| compound | symmetry | observed | method | result |
|---|---|---|---|---|
| CrVO4-type InVO4 | - | - | G0W0 from r2SCAN (with r2SCAN's spin-orbit coupling added) | minimum vertical band gap from one-shot GW with spin-orbit coupling 5.54 eV; smallest vertical gap minus band gap by single-shot GW including spin-orbit effects 0.02 eV |
| ZnCN2 | #122 | band gap = 4.32 eV (indirect gap) | G0W0 with spin-orbit coupling | calculated bandgap 5.63 eV |